Simulation summary

CuTe2 (space group Pa-3) was studied in r2SCAN (remark: without LO-TO splitting), where its highest zone-center phonon equals 161 cm-1.

Within r2SCAN, TiCr₂S₄ (space group C2/m) (remark: without LO-TO splitting) is found to have a highest zone-center phonon of 350 cm-1.

Within r2SCAN+U, NiFeTeO6 (space group P42nm) (remark: without LO-TO splitting) is found to have a highest zone-center phonon of 741 cm-1.

Within r2SCAN, TiCrPdO₆ (space group P4₂nm) (remark: without LO-TO splitting) is found to have a highest zone-center phonon of 774 cm-1.

4H-SiC was studied in r2SCAN (remark: without LO-TO splitting), where its highest zone-center phonon equals 929 cm-1. In the lab, SiC (3-layer polytype, F-43m) shows a highest zone-centre phonon of 795 cm⁻¹ (Raman).

Rb₂LiLaB₂O₆ (space group P2₁/c) was studied in r2SCAN (remark: without LO-TO splitting), where its highest zone-center phonon equals 1367 cm-1.

CoNa₂Cl₄ (space group Pnma) was studied in r2SCAN+U (remark: without LO-TO splitting), where its highest zone-center phonon equals 320 cm-1.

Within r2SCAN, SrP₃ (space group C2/m) (remark: without LO-TO splitting) is found to have a highest zone-center phonon of 459 cm-1.

Within r2SCAN+U, NiP₄O₁₁ (space group P2₁/c) (remark: without LO-TO splitting) is found to have a highest zone-center phonon of 1397 cm-1.

BaTa2F12 (space group P1) was studied in r2SCAN (remark: without LO-TO splitting), where its highest zone-center phonon equals 715 cm-1.

Within r2SCAN, W₂CuLuO₈ (space group P2/c) (remark: without LO-TO splitting) is found to have a highest zone-center phonon of 881 cm-1.

InRbS₂ (space group I4/mcm) was studied in r2SCAN+rVV10 (remark: without LO-TO splitting), where its highest zone-center phonon equals 340 cm-1.

orthorhombic GaLiSe₂ was studied in r2SCAN (remark: without LO-TO splitting), where its highest zone-center phonon equals 353 cm-1.

Within r2SCAN, VLaO₄ (space group I4₁/a) (remark: without LO-TO splitting) is found to have a highest zone-center phonon of 851 cm-1. In the lab, VLaO4 (P21/c) shows a highest zone-centre phonon of 882 cm⁻¹ (single crystal, polarized Raman).

CdK₂O₂ (space group Pbcn) was studied in r2SCAN (remark: without LO-TO splitting), where its highest zone-center phonon equals 448 cm-1.

Within r2SCAN+rVV10, Al₂MgSe₄ (space group R-3m) (remark: without LO-TO splitting) is found to have a highest zone-center phonon of 480 cm-1.

Within r2SCAN+rVV10, HgAg₂SiTeSe₃ (space group Cm) (remark: without LO-TO splitting) is found to have a highest zone-center phonon of 414 cm-1.

Ti₃Cu₂O₈ (space group C2/m) was studied in r2SCAN (remark: without LO-TO splitting), where its highest zone-center phonon equals 700 cm-1.

Within r2SCAN+rVV10, CuSbAs₂ (space group I-42d) (remark: without LO-TO splitting) is found to have a highest zone-center phonon of 236 cm-1.

Li2PdF6 (space group P42/mnm) was studied in r2SCAN (remark: without LO-TO splitting), where its highest zone-center phonon equals 650 cm-1.

ZnBaAsF (space group P4/nmm) was studied in r2SCAN (remark: without LO-TO splitting), where its highest zone-center phonon equals 277 cm-1.

Nb₃Te₄ (space group P6₃/m) was studied in r2SCAN+rVV10 (remark: without LO-TO splitting), where its highest zone-center phonon equals 246 cm-1.

FeCaF₅ (space group P2₁/c) was studied in r2SCAN+U (remark: without LO-TO splitting), where its highest zone-center phonon equals 620 cm-1.

Within r2SCAN, WNa₂O₂F₄ (space group Pbcn) (remark: without LO-TO splitting) is found to have a highest zone-center phonon of 989 cm-1.

AgSeS₂O₈ (space group C2/m) was studied in r2SCAN+rVV10 (remark: has imaginary modes; without LO-TO splitting), where its highest zone-center phonon equals 1327 cm-1.

LaCo2B2 (space group I4/mmm) was studied in r2SCAN (remark: without LO-TO splitting), where its highest zone-center phonon equals 607 cm-1.

Ca3MoN4 (space group Pmn21) was studied in r2SCAN (remark: without LO-TO splitting), where its highest zone-center phonon equals 852 cm-1.

Within r2SCAN, PdLi₂P₂O₇ (space group Imma) (remark: without LO-TO splitting) is found to have a highest zone-center phonon of 1197 cm-1.

1T-TiTe₂ was studied in r2SCAN+rVV10 (remark: without LO-TO splitting), where its highest zone-center phonon equals 270 cm-1.

Within r2SCAN, Au₃Ba₄Si₂₀ (space group Pm-3n) (remark: without LO-TO splitting) is found to have a highest zone-center phonon of 428 cm-1.

Ta₂Bi₂PbO₉ (space group Cmcm) was studied in r2SCAN (remark: has imaginary modes; without LO-TO splitting), where its highest zone-center phonon equals 920 cm-1.

AlSr₃P₃ (space group Cmce) was studied in r2SCAN+rVV10 (remark: without LO-TO splitting), where its highest zone-center phonon equals 419 cm-1.